First-principles data

| Formula | Symmetry | System | Method | Remark | Result | experiment |
|---|---|---|---|---|---|---|
| B5P3Sb2 | R3m | - | DFT (PBEsol) | - | heat of formation 0.0 eV atom⁻¹ | - |
| NiRu | Pm-3m | at 1.5 GPa | DFT (r2SCAN) | - | atomic volume 12 Å3/atom | - |
| Si5Ge3 | P-43m | +1.2% biaxial strain in the (111) plane | GFN1-xTB (tight binding) | - | atomic volume 23 Å3/atom | - |
| NiAs-type AlP | P63/mmc | -0.5% biaxial strain in the (0001) plane | DFT (PBEsol) | - | atomic volume 16 Å3/atom | - |
| bixbyite Y2O3 | - | - | DFT (PBEsol) | - | atomic volume 15 Å3/atom | volume 14.87 Å³/atom (diffraction) |
| Hf3TaTi2N6 | #12 | - | PET-OMAD-S (machine-learned potential) | - | heat of formation -1.8 eV atom⁻¹ | - |
| SnSiO4 | #7 | +4.5% biaxial strain in the (001) plane | DFT (r2SCAN) | - | cell parameter a 5.472 Å; unit cell dimension b 5.542 Å; cell length c 9.078 Å; ρ 3.180 g/cm³; mean nearest-neighbour (NN) spacing 1.677 Å; shortest bond length from O to its first coordination sphere 1.624 Å | - |
| beta-PtO2 | - | +2.4% biaxial strain in the (001) plane, other dimensions held | DFT (PBE) | - | calculated band gap 0.4 eV | PtO2 (P-3m1): band gap 1.3 eV (film, optical) |
| Na4SbTaAs4 | #23 | - | DFT (PBE) | - | calculated band gap 1.3 eV | - |
| HfZrO4 | I-4m2 | - | MACE-MPA-0 (machine-learned potential) | - | VRH shear modulus G 38.00 GPa; Young's modulus (Voigt–Reuss–Hill average) 105.6 GPa; C11 279.0 GPa; C12 104.0 GPa; C13 119.7 GPa; C33 203.6 GPa | - |
| hexagonal GeSb4Te7 | P-3m1 | - | rev-vdW-DF2 | - | cell parameter a 4.304 Å; cell length c 23.68 Å; ρ 6.350 g/cm³; mean nearest-neighbour (NN) spacing 3.032 Å | a = 4.21, c = 23.65 Å (hexagonal), density 6.503 g/cm³ (trigonal, calculated from lattice parameters) |
| BiAlSe3 | #161 | - | MACE-MPA-0 (machine-learned potential) | - | C44 12.15 GPa; VRH Poisson's ratio 0.367; longitudinal sound velocity vl (polycrystalline) 3.195 km s⁻¹; transverse wave speed cT in a polycrystalline solid 1.463 km s⁻¹; ΘD (elastic) 166.4 K | - |
| Li4AlGa3O8 | #1 | -1.2% biaxial strain in the (001) plane | DFT (r2SCAN) | - | energy relative to the unstrained structure 1.994 meV per atom; average in-plane normal stress (+ tensile, − compressive) -1.980 GPa | - |
| Bi2Br3I3 | - | free-standing 2D crystal, +4.8% uniaxial strain in its plane, at right angles to a shortest lattice vector, other dimensions held | HSE06@PBE | - | calculated min. direct gap 3.473 eV | - |
| zinc-blende GaAs | F-43m | +2% biaxial strain in the (110) plane, other dimensions held | bond-order (force field) | - | energy relative to the unstrained structure 9.805 meV per atom; average in-plane normal stress (+ tensile, − compressive) 3.322 GPa | - |
| TiSn2S6 | #164 | - | PBE+D3(BJ) | - | atomic volume 21 Å3/atom | - |
| Mn2Rh2SbIn3 | #6 | on the lattice of Mn2Rh2SbBi3 | vdW-DF2 | - | electronic DOS in a window of about ±0.4 eV centered on the Fermi energy 0.717 states/eV per atom; maximum local spin moment 3.826 μ_B | - |
| Ga2ScN3 | P63mc | +0.8% uniaxial strain along [11-20] | DFT (PBE) | - | energy relative to the unstrained structure 0.547 meV per atom; uniaxial stress (tension positive) 1.660 GPa | - |
| Cs3CeF6 | #225 | - | HSEsol | - | calculated band gap 2.8 eV | - |
| Ba3ZrNb2O9 | #123 | - | DFT (PBEsol) | - | atomic volume 14 Å3/atom | - |
| Ag2TeO3 | #12 | - | DFT (PBEsol) | - | calculated band gap 0.9 eV | - |
| Mg3ZnO4 | #221 | +0.5% uniaxial strain along [110] | rigid-ion Morse (force field) | - | atomic volume 9 Å3/atom | - |
| Cr2MnSb3 | #164 | - | DFT (LDA) | doubtful: it includes the strain energy of another functional's geometry | heat of formation 0.3 eV atom⁻¹ | - |
| Sr2HfZrO6 | #51 | - | SevenNet-l3i5 (machine-learned potential) | - | atomic volume 14 Å3/atom | - |
| Sr2HfMnO6 | P4/mmm | - | DFT (PBEsol) | not the ground state | ρ 6.756 g/cm³; mean nearest-neighbour (NN) spacing 2.087 Å; cell parameter a 3.990 Å; cell length c 7.792 Å; ⟨d⟩ from the Mn site to its 6 NNs 1.941 Å | - |
| Ca3CSe | #221 | - | DFT (PBEsol) | doubtful | longitudinal sound velocity vl (polycrystalline) 5.905 km s⁻¹; transverse wave speed cT in a polycrystalline solid 3.686 km s⁻¹; ΘD (elastic) 422.7 K | - |
| Ga5AlP4As2 | #8 | - | HSE06@PBE | - | calculated band gap 2.1 eV | - |
| HfTi2WO8 | #44 | - | DFT (PBEsol) | - | atomic volume 11 Å3/atom | - |
| Li8VO6 | #148 | +1.5% biaxial strain in the (0001) plane | PW91 | - | maximum local spin moment 0.943 μ_B | - |
| cuprite Cu2O | - | +3% uniaxial strain along [111] | PBE+D3 | - | atomic volume 13 Å3/atom | unstrained Cu2O (Pn-3m): volume 12.96 Å³/atom (diffraction) |
| TaVS5 | I4mm | at 1.5 GPa | PET-OMat-S (machine-learned potential) | - | atomic volume 31 Å3/atom | - |
| MgZnO2 | C2/m | - | r2SCAN+rVV10 | - | effective mass of electrons 0.29 m_e | - |